Na2TaNbO6 [P4/mmm, no. 123]; SevenNet-0 (machine-learned potential); elastic constant C44 67.37 GPa; Poisson's ratio (Hill average) 0.279; longitudinal speed of sound in a polycrystal 7.633 km/s; transverse speed of sound in a polycrystal 4.228 km/s; elastic Debye temperature 600.2 K
ordered Sn0.25Si0.75O2 [C2, no. 5]; DFT (PBEsol); volume 16 Å³ per atom
Pb2ZrTiO6 [Pmm2], +1.6% biaxial strain in the (001) plane, other dimensions held; DFT (PBEsol) (remark: doubtful); mean electron mass 1.05 electron masses
Cu2C [Pnnm, no. 58]; DFT (PBEsol); lattice constant a 4.126 Å; lattice constant b 4.684 Å; lattice constant c 3.268 Å; density 7.316 g/cm³; mean distance to the nearest neighbour 1.952 Å
CaAg2ZrTe4 [Cmm2, no. 35]; DFT (PBE); energy of formation -0.7 eV per atom
ZnSiN2 [P3m1, no. 156], +0.8% strain applied along the [1-100] axis; DFT (PBEsol) (remark: without LO-TO splitting); top optical phonon 996 cm⁻¹
Ca3SiO [Imma, no. 74]; PET-OMAD-S (machine-learned potential); volume 20 Å³ per atom [experiment: Ca3SiO (Pnma): volume = 20.98 Å³/atom (diffraction)]
LiBO2 [P21/c, no. 14], -0.75% strain applied along the [001] axis; DFT (PBEsol); longest distance from Li to its first shell of neighbours 1.985 Å; mean transverse strain 0.030 %
In2GaAlSb4 [Pmm2, no. 25]; PET-MAD-S 1.6+D3(BJ) (machine-learned potential); energy of formation -0.2 eV per atom
AuSb2 [Fm-3m]; optB88-vdW; volume 27 Å³ per atom [experiment: volume = 24.57 Å³/atom (diffraction)]
HfTi3C2N2 [Pmm2, no. 25]; GFN1-xTB (tight binding); bulk modulus 220 GPa
WMo3S3Te5 [Pm, no. 6], +1.6% (001) biaxial strain; rev-vdW-DF2; volume 24 Å³ per atom
GaBNP [P3m1]; SevenNet-0 (machine-learned potential); volume 12 Å³ per atom
Fe6CuSn4 [R-3m, no. 166]; DFT (PBE); net moment 1.1 μB per atom
D03 Fe3Ni, under 6 GPa pressure; r2SCAN meta-GGA; net moment 2.3 μB per atom
Rh3Al4 [Cm]; MACE-MPA-0 (machine-learned potential); volume 15 Å³ per atom